Within PBEsol at r2SCAN's lattice, the S_O-H_i complex in α-quartz silicon(IV) oxide [P3_221, no. 154] (C1-symmetric defect with net charge +1) is found to have a bond length H-S (at the defect) of 1.397 Å.
Within optB88-vdW//rev-vdW-DF2, AlBr3* dissociation to AlBr2* + Br* at the (110) surface of tungsten (remark: the same calculation in rev-vdW-DF2 missed its lab check) is found to have an energy of the transition state relative to the gas-phase reactant of -2.69 eV.
Within r²SCAN, hcp Ru asymmetric 86° GB (8 -9 1 5)/(4 -3 -1 -15) with interstitial O (MLIP stability rank 58/143 (rank 1 most stable), solute coverage 0.97 atoms/nm²) (remark: not checked against measurements) is found to have a segregation energy from its most stable site in bulk Ru (negative if bound) of -1.29 eV.
the SiCl adlayer on the Si-terminated CoSi2(111) surface (supercell area of 1.12 nm²) was studied in r2SCAN+rVV10//rev-vdW-DF2 (remark: not checked against measurements; lies above a mixture of thinner and denser layers in rev-vdW-DF2), where its mean formation energy per adsorbate (3.6 per nm², against SiH4(g), HCl(g) and H2(g)) equals -1.69 eV and its mean formation energy per adsorbate (9.0 per nm², against SiH4(g), HCl(g) and H2(g)) equals -1.45 eV.
CrBa3N3 [P6_3/m, no. 176] was studied in r²SCAN (remark: the structure isn't fully relaxed), where its lattice constant a equals 8.344 Å and its lattice constant c equals 5.442 Å. When it is measured, a = 8.201, c = 5.497 Å (single crystal, single-crystal X-ray diffraction).
One NH3 molecule in a-SiCN:H (21 at.% H, Si46N32C26H28) (site of lowest insertion energy in one supercell, nearest atom of the unperturbed glass 1.57 Å from its center, tightest contact H–H 1.62 Å) was studied in r2SCAN on r2SCAN+rVV10 geometries (remark: not checked against measurements; the glass is a bond-switching model; bonds of the glass change; for the intact gas, which may also react with the glass), where its solution energy (from the free gas, negative if bound) equals -0.42 eV.
Within r2SCAN+rVV10, anatase TiO2 with 4 Te for Ti in 8 formula units (one quasi-random cell, stress-free, space group P1, the ideal anatase cell's axes a ≤ b) (remark: not checked against measurements; the anatase cell is partly reconstructed; functionals give different forms of the anatase cell; includes local shifts around the defects) is found to have a mean polar displacement of Ti along a of 0.330 Å, a mean polar displacement of Ti along b of 0.080 Å and a mean polar displacement of Ti along c of 0.251 Å.
Within transition-state theory with Eckart tunneling on PBE0-D3(BJ)//ωB97X-D3(BJ), the O-atom transfer CuCl(g) + N2O(g) → CuOCl(g) + N2(g) (remark: the same calculation in ωB97M-V missed its lab check on rates; spin-contaminated; needs a change of spin, so may be far slower) is found to have a log10 of the rate constant in cm³ molecule⁻¹ s⁻¹ (100 °C, singlet path, high-pressure limit) of -25.9, a log10 of the rate constant in cm³ molecule⁻¹ s⁻¹ (200 °C, singlet path, high-pressure limit) of -23.0, a log10 of the rate constant in cm³ molecule⁻¹ s⁻¹ (300 °C, singlet path, high-pressure limit) of -21.0 and a log10 of the rate constant in cm³ molecule⁻¹ s⁻¹ (400 °C, singlet path, high-pressure limit) of -19.6.
V_O near the interface of amorphous HfO2 deposited on monolayer WS2 (1.1 Å into the amorphous HfO2 from interface 1, total charge +1, reaction: H in the O vacancy → the vacancy + H on a nearby anion) was studied in HISS + transition-state theory with a kT/h prefactor (remark: one path at one site in one model; a lower spin state wasn't relaxed; not checked against measurements), where its log10 of the zero-point-corrected forward rate per second (at 125 °C) equals -26.3, its log10 of the zero-point-corrected forward rate per second (at 400 °C) equals -10.0, its log10 of the zero-point-corrected reverse rate per second (at 125 °C) equals 5.6 and its log10 of the zero-point-corrected reverse rate per second (at 400 °C) equals 8.8.
Within ωB97X-D3(BJ), the post-reaction complex in the gas-phase reaction of Al(CH3)3 with Si(NH2)4 to give Al(CH3)2(NH2) and Si(CH3)(NH2)3 (singlet; second reactant: a molecular model of an amino group; surface modeled: silicon nitride) is found to have a Si-C distance (bond that the reaction forms) of 1.86 Å and a Si-C Mayer bond order (bond that the reaction forms) of 1.17.
Within PBEsol + Landauer transport, the bcc Mo(110) / 4 atomic planes of fcc Al(111) / bcc Mo(110) junction (bottom-to-top order, ≤2.8% strain, close-packed directions aligned) (remark: the same calculation in r2SCAN missed its lab check on sharp joins of pure metals; an idealized interface; a layer is distorted or partly rebuilt) is found to have a specific resistance of 1.22 fΩ m², a mean electron reflection probability of 59.6 % and a Landauer conductance per area of 0.4866 ×10¹⁵ S/m².
Within r²SCAN, Si solute atom at the [001] symmetric tilt Σ5 (310) grain boundary in face-centred cubic Rh (solute swapped for a Rh atom 0.6 Å from the plane of the boundary, one per 0.91 nm² of boundary area) (remark: this method missed its lab check) is found to have a segregation energy from a substitutional site in bulk Rh (negative if bound) of -0.65 eV.